Computed values

At the Boltzmann equation in the hybrid HSE06 level, chalcopyrite MgP₂Sn shows a share of the lattice thermal conductivity that is tunnelling between modes at 300 K by the Boltzmann equation in HSE06 of 0.63 %, a ratio of the best direction's lattice thermal conductivity to the worst's at 300 K by the Boltzmann equation in HSE06 of 1.17, a lattice thermal conductivity in its worst direction at 300 K by the Boltzmann equation in HSE06 of 19.16 W/(m K), a mean width of the phonons, as a share of their frequency, at 300 K by the Boltzmann equation in HSE06 of 0.72 %, a mean lattice thermal conductivity at 300 K by the Boltzmann equation in HSE06 of 20.25 W/(m K) and a mean lattice thermal conductivity in HSE06 at 300 K in grains of 20 nm of 3.16 W/(m K).
According to Boltzmann equation in the hybrid HSE06, alpha-Mg₂O₇V₂ has a share of the lattice thermal conductivity that is tunnelling between modes at 300 K by the Boltzmann equation in HSE06 of 11.04 %, a ratio of the best direction's lattice thermal conductivity to the worst's at 300 K by the Boltzmann equation in HSE06 of 1.31, a lattice thermal conductivity in HSE06 at 300 K in the worst direction of 4.92 W/(m K), a mean width of the phonons, as a share of their frequency, at 300 K by the Boltzmann equation in HSE06 of 1.62 % and a mean lattice thermal conductivity at 300 K by the Boltzmann equation in HSE06 of 5.84 W/(m K).
According to Boltzmann equation in the hybrid HSE06, O₄SrTb₂ [Pnma, No. 62] has a share of the lattice thermal conductivity that is tunnelling between modes at 300 K by the Boltzmann equation in HSE06 of 13.00 %, a ratio of the best direction's lattice thermal conductivity to the worst's at 300 K by the Boltzmann equation in HSE06 of 2.64, a lattice thermal conductivity in its worst direction at 300 K by the Boltzmann equation in HSE06 of 2.21 W/(m K), a mean width of the phonons, as a share of their frequency, at 300 K by the Boltzmann equation in HSE06 of 3.30 %, a mean lattice thermal conductivity at 300 K by the Boltzmann equation in HSE06 of 3.45 W/(m K) and a mean lattice thermal conductivity in HSE06 at 300 K in grains of 20 nm of 1.94 W/(m K).
Experiment gives CaO3Ti (Pnma) a thermal conductivity of 4 W/(m K) (295 K). According to Boltzmann equation in the hybrid HSE06, perovskite CaO₃Ti [Pnma, No. 62] has a share of the lattice thermal conductivity that is tunnelling between modes at 300 K by the Boltzmann equation in HSE06 of 46.85 %, a ratio of the best direction's lattice thermal conductivity to the worst's at 300 K by the Boltzmann equation in HSE06 of 1.10, a lattice thermal conductivity in its worst direction at 300 K by the Boltzmann equation in HSE06 of 2.88 W/(m K), a mean width of the phonons, as a share of their frequency, at 300 K by the Boltzmann equation in HSE06 of 7.52 %, a mean lattice thermal conductivity at 300 K by the Boltzmann equation in HSE06 of 2.98 W/(m K) and a mean lattice thermal conductivity in HSE06 at 300 K in grains of 20 nm of 2.8 W/(m K).
At the Boltzmann equation in the hybrid HSE06 level, BaO₂Sr [R-3m, No. 166] shows a share of the lattice thermal conductivity that is tunnelling between modes at 300 K by the Boltzmann equation in HSE06 of 6.64 %, a ratio of the best direction's lattice thermal conductivity to the worst's at 300 K by the Boltzmann equation in HSE06 of 1.02, a lattice thermal conductivity in its worst direction at 300 K by the Boltzmann equation in HSE06 of 3.60 W/(m K), a mean width of the phonons, as a share of their frequency, at 300 K by the Boltzmann equation in HSE06 of 5.15 % and a mean lattice thermal conductivity in HSE06 at 300 K of 3.64 W/(m K).
At the Boltzmann equation in the hybrid HSE06 level, SrHf(BO3)2 [R-3] shows a share of the lattice thermal conductivity that is tunnelling between modes at 300 K by the Boltzmann equation in HSE06 of 4.50 %, a ratio of the best direction's lattice thermal conductivity to the worst's at 300 K by the Boltzmann equation in HSE06 of 1.57, a lattice thermal conductivity in its worst direction at 300 K by the Boltzmann equation in HSE06 of 3.60 W/(m K), a mean width of the phonons, as a share of their frequency, in HSE06 at 300 K of 2.0 % and a mean lattice thermal conductivity in HSE06 at 300 K of 4.96 W/(m K).
According to Boltzmann equation in the hybrid HSE06, sinhalite (AlBMgO₄) has a share of the lattice thermal conductivity that is tunnelling between modes at 300 K by the Boltzmann equation in HSE06 of 6.40 %, a ratio of the best direction's lattice thermal conductivity to the worst's at 300 K by the Boltzmann equation in HSE06 of 1.75, a lattice thermal conductivity in its worst direction at 300 K by the Boltzmann equation in HSE06 of 8.27 W/(m K), a mean width of the phonons, as a share of their frequency, at 300 K by the Boltzmann equation in HSE06 of 1.55 %, a mean lattice thermal conductivity at 300 K by the Boltzmann equation in HSE06 of 10.71 W/(m K) and a mean lattice thermal conductivity in HSE06 at 300 K in grains of 20 nm of 5.31 W/(m K).
At the Boltzmann equation in the hybrid HSE06 level, calcium ferrite-type Al₂CaO₄ shows a share of the lattice thermal conductivity that is tunnelling between modes at 300 K by the Boltzmann equation in HSE06 of 5.86 %, a ratio of the lattice thermal conductivity in HSE06 at 300 K in the best direction to that in the worst of 2.32, a lattice thermal conductivity in HSE06 at 300 K in the worst direction of 9.26 W/(m K), a mean width of the phonons, as a share of their frequency, in HSE06 at 300 K of 1.1 % and a mean lattice thermal conductivity at 300 K by the Boltzmann equation in HSE06 of 13.60 W/(m K).
According to Boltzmann equation in the hybrid HSE06, MnSSe₄Zn₄ [Imm2, No. 44] has a share of the lattice thermal conductivity that is tunnelling between modes at 300 K by the Boltzmann equation in HSE06 of 1.62 % and a mean width of the phonons, as a share of their frequency, at 300 K by the Boltzmann equation in HSE06 of 1.17 %.
According to Boltzmann equation in the hybrid HSE06, GeSc₂Te₄ [C2/m, No. 12] has a share of the lattice thermal conductivity that is tunnelling between modes at 300 K by the Boltzmann equation in HSE06 of 21.82 %, a ratio of the best direction's lattice thermal conductivity to the worst's at 300 K by the Boltzmann equation in HSE06 of 1.34, a lattice thermal conductivity in its worst direction at 300 K by the Boltzmann equation in HSE06 of 0.78 W/(m K), a mean width of the phonons, as a share of their frequency, in HSE06 at 300 K of 6.6 % and a mean lattice thermal conductivity at 300 K by the Boltzmann equation in HSE06 of 0.89 W/(m K).
According to Boltzmann equation in the hybrid HSE06, Hf₇O₁₆Sr₂ [R-3, No. 148] has a share of the lattice thermal conductivity that is tunnelling between modes at 300 K by the Boltzmann equation in HSE06 of 11.40 %, a ratio of the best direction's lattice thermal conductivity to the worst's at 300 K by the Boltzmann equation in HSE06 of 1.18, a lattice thermal conductivity in its worst direction at 300 K by the Boltzmann equation in HSE06 of 5.34 W/(m K), a mean width of the phonons, as a share of their frequency, at 300 K by the Boltzmann equation in HSE06 of 2.43 %, a mean lattice thermal conductivity at 300 K by the Boltzmann equation in HSE06 of 5.66 W/(m K) and a mean lattice thermal conductivity in HSE06 at 300 K in grains of 20 nm of 2.42 W/(m K).
In experiments on CdS (P63mc), the thermal conductivity is 20 W/(m K) (283 K, handbook value). At the Boltzmann equation in the hybrid HSE06 level, zinc-blende CdS [F-43m, No. 216] shows a share of the lattice thermal conductivity that is tunnelling between modes at 300 K by the Boltzmann equation in HSE06 of 1.00 %, a ratio of the best direction's lattice thermal conductivity to the worst's at 300 K by the Boltzmann equation in HSE06 of 1.00, a lattice thermal conductivity in its worst direction at 300 K by the Boltzmann equation in HSE06 of 18.84 W/(m K), a mean width of the phonons, as a share of their frequency, in HSE06 at 300 K of 0.7 % and a mean lattice thermal conductivity at 300 K by the Boltzmann equation in HSE06 of 18.84 W/(m K).
According to Boltzmann equation in the hybrid HSE06, double perovskite Ba₂MnMoO₆ has a share of the lattice thermal conductivity that is tunnelling between modes at 300 K by the Boltzmann equation in HSE06 of 12.08 % and a mean width of the phonons, as a share of their frequency, at 300 K by the Boltzmann equation in HSE06 of 3.18 %.
Measurements on Cu2SiS3 (Cc) find a thermal conductivity of 1.2 W/(m K) (low-temperature allotrope, polycrystal, 298 K). At the Boltzmann equation in the hybrid HSE06 level, monoclinic Cu2SiS3 [Cc] shows a share of the lattice thermal conductivity that is tunnelling between modes at 300 K by the Boltzmann equation in HSE06 of 6.26 %, a ratio of the best direction's lattice thermal conductivity to the worst's at 300 K by the Boltzmann equation in HSE06 of 1.34, a lattice thermal conductivity in HSE06 at 300 K in the worst direction of 2.47 W/(m K), a mean width of the phonons, as a share of their frequency, at 300 K by the Boltzmann equation in HSE06 of 4.79 % and a mean lattice thermal conductivity at 300 K by the Boltzmann equation in HSE06 of 2.77 W/(m K).
According to Boltzmann equation in the hybrid HSE06, Ga₁₀O₁₆Zn [R3m, No. 160] has a share of the lattice thermal conductivity that is tunnelling between modes at 300 K by the Boltzmann equation in HSE06 of 7.59 %, a ratio of the best direction's lattice thermal conductivity to the worst's at 300 K by the Boltzmann equation in HSE06 of 1.03, a lattice thermal conductivity in its worst direction at 300 K by the Boltzmann equation in HSE06 of 12.55 W/(m K), a mean width of the phonons, as a share of their frequency, at 300 K by the Boltzmann equation in HSE06 of 1.71 % and a mean lattice thermal conductivity in HSE06 at 300 K of 12.7 W/(m K).
At the Boltzmann equation in the hybrid HSE06 level, N₃WY [C2/c, No. 15] shows a share of the lattice thermal conductivity that is tunnelling between modes at 300 K by the Boltzmann equation in HSE06 of 4.00 %, a ratio of the best direction's lattice thermal conductivity to the worst's at 300 K by the Boltzmann equation in HSE06 of 1.94, a lattice thermal conductivity in its worst direction at 300 K by the Boltzmann equation in HSE06 of 5.66 W/(m K), a mean width of the phonons, as a share of their frequency, in HSE06 at 300 K of 1.7 % and a mean lattice thermal conductivity in HSE06 at 300 K of 7.75 W/(m K).
At the Boltzmann equation in the hybrid HSE06 level, LiZr2N3 [Cmcm] shows a share of the lattice thermal conductivity that is tunnelling between modes at 300 K by the Boltzmann equation in HSE06 of 2.60 %, a ratio of the best direction's lattice thermal conductivity to the worst's at 300 K by the Boltzmann equation in HSE06 of 2.09, a lattice thermal conductivity in its worst direction at 300 K by the Boltzmann equation in HSE06 of 10.04 W/(m K), a mean width of the phonons, as a share of their frequency, at 300 K by the Boltzmann equation in HSE06 of 1.81 % and a mean lattice thermal conductivity in HSE06 at 300 K of 14.0 W/(m K).
At the Boltzmann equation in the hybrid HSE06 level, CdGeLi₂Te₄ [I-42m, No. 121] shows a share of the lattice thermal conductivity that is tunnelling between modes at 300 K by the Boltzmann equation in HSE06 of 1.43 %, a ratio of the best direction's lattice thermal conductivity to the worst's at 300 K by the Boltzmann equation in HSE06 of 1.72, a lattice thermal conductivity in its worst direction at 300 K by the Boltzmann equation in HSE06 of 2.51 W/(m K), a mean width of the phonons, as a share of their frequency, at 300 K by the Boltzmann equation in HSE06 of 1.65 % and a mean lattice thermal conductivity in HSE06 at 300 K of 3.7 W/(m K).
At the Boltzmann equation in the hybrid HSE06 level, GeHfO₄ [I4₁/a, No. 88] shows a share of the lattice thermal conductivity that is tunnelling between modes at 300 K by the Boltzmann equation in HSE06 of 3.01 %, a ratio of the best direction's lattice thermal conductivity to the worst's at 300 K by the Boltzmann equation in HSE06 of 1.43, a lattice thermal conductivity in its worst direction at 300 K by the Boltzmann equation in HSE06 of 9.59 W/(m K), a mean width of the phonons, as a share of their frequency, at 300 K by the Boltzmann equation in HSE06 of 1.09 % and a mean lattice thermal conductivity in HSE06 at 300 K of 12.4 W/(m K).
According to Boltzmann equation in the hybrid HSE06, Ag₂GeTe₄Zn [I-4, No. 82] has a share of the lattice thermal conductivity that is tunnelling between modes at 300 K by the Boltzmann equation in HSE06 of 5.22 %, a ratio of the best direction's lattice thermal conductivity to the worst's at 300 K by the Boltzmann equation in HSE06 of 1.01, a lattice thermal conductivity in its worst direction at 300 K by the Boltzmann equation in HSE06 of 1.56 W/(m K), a mean width of the phonons, as a share of their frequency, at 300 K by the Boltzmann equation in HSE06 of 3.40 % and a mean lattice thermal conductivity in HSE06 at 300 K of 1.57 W/(m K).
At the Boltzmann equation in the hybrid HSE06 level, Li4Ni3Fe(PO4)4 [Pm] shows a share of the lattice thermal conductivity that is tunnelling between modes at 300 K by the Boltzmann equation in HSE06 of 15.13 % and a mean width of the phonons, as a share of their frequency, at 300 K by the Boltzmann equation in HSE06 of 4.31 %.
At the Boltzmann equation in the hybrid HSE06 level, BaMnO₆Te [P312, No. 149] shows a share of the lattice thermal conductivity that is tunnelling between modes at 300 K by the Boltzmann equation in HSE06 of 1.66 % and a mean width of the phonons, as a share of their frequency, at 300 K by the Boltzmann equation in HSE06 of 0.84 %.
At the Boltzmann equation in the hybrid HSE06 level, ZnBeSi2N4 [I-4] shows a share of the lattice thermal conductivity that is tunnelling between modes at 300 K by the Boltzmann equation in HSE06 of 0.22 %, a ratio of the best direction's lattice thermal conductivity to the worst's at 300 K by the Boltzmann equation in HSE06 of 1.26, a lattice thermal conductivity in its worst direction at 300 K by the Boltzmann equation in HSE06 of 49.51 W/(m K), a mean width of the phonons, as a share of their frequency, at 300 K by the Boltzmann equation in HSE06 of 0.35 %, a mean lattice thermal conductivity at 300 K by the Boltzmann equation in HSE06 of 53.73 W/(m K) and a mean lattice thermal conductivity in HSE06 at 300 K in grains of 20 nm of 9.58 W/(m K).
At the Boltzmann equation in the hybrid HSE06 level, Fe₂Na₃O₆Tl [C2/m, No. 12] shows a share of the lattice thermal conductivity that is tunnelling between modes at 300 K by the Boltzmann equation in HSE06 of 12.87 % and a mean width of the phonons, as a share of their frequency, at 300 K by the Boltzmann equation in HSE06 of 4.32 %.